According to DFT (PBEsol), MoGeSi (I4mm) has an average volume per atom of 14 Å3/atom. At the DFT (PBE) level, the (001) surface of Pt2Mo-type VNi2 (Immm) (7.5 Å film) (remark: doubtful: it includes the strain energy of another functional's geometry) shows a surface energy σ of 2.7 J/m². According to DFT (PBEsol), the (11-20) face of Gd2O2Se (P-3m1, #164) (d_slab = 7.7 Å) has a largest local magnetic moment (spin contribution) of 6.777 μB. At the vdW-DF-C09 level, the (11-20) surface of WAlN2 (P3m1) (7.5 Å film) (remark: doubtful: it includes the strain energy of another functional's geometry) shows a surface energy σ of 1.8 J/m². In experiments on bulk TaNO (C2/m), the optical gap is 2.15 eV (roughly, at an unstated temperature). According to DFT (PBEsol), the (110) face of gamma-TaNO (d_slab = 3.7 Å) has a computed bandgap energy of 2.3 eV. At the DFT (r2SCAN) level, the neutral point defect V_Li in MnPd2Li (Fm-3m, #225) (cell size N_atoms = 32) (remark: doubtful) shows a total spin magnetic moment of the cell of 36.96 μB. According to PET-OMat-S+D3(BJ) (machine-learned potential), the neutral point defect V_S in ordered Hf0.5Zr0.5S0.5Se1.5 (P3m1, #156) (+0.75% biaxial (0001) strain, 24-atom supercell, elemental reference states) has a formation enthalpy of 3.9 eV. According to DFT (PBE), the (001) face of KNaTe (Pnma, #62) (d_slab = 18.8 Å) has a computed bandgap energy of 1.8 eV. According to PBE+D3(BJ), the neutral point defect V_S (site 2 of 4) in TaMoS4 (P-3m1, #164) (36-atom supercell, referenced to the pure elements) has a formation enthalpy of 3.2 eV. At the DFT (PBEsol) level, the (11-20) surface of KYS2 (R-3m) (6.1 Å film) shows an electron affinity (EA) of 2.5 eV. According to PET-OMat-S (machine-learned potential), Sb substituting for Ge in WMoGeSi3 (P4mm) (1 in 4) has a substitution energy E_sub of 1.5 eV. At the DFT (r2SCAN) level, the neutral point defect V_Ta (site 2 of 2) in TiTaNbO6 (C2/m, #12) (cell size N_atoms = 36) shows a DOS near E_F (about ±0.4 eV) of 0.172 states/eV per atom.